How well do first-principles methods describe CsPrP4O12 (P21)?

Volume
- experiment: 15.87 Å³/atom (diffraction)
- calculated, r²SCAN: 16.22 Å³/atom